First-principles data

In the lab, bulk Sb2SeTe2 (R-3m) shows a band gap of 0.34 eV (296 K, optical transmission). Calculations on a 2D sheet of tetradymite-type Sb₂SeTe₂ (thickness 1 layer) with HSE06 yield a calculated energy gap of 1.0 eV.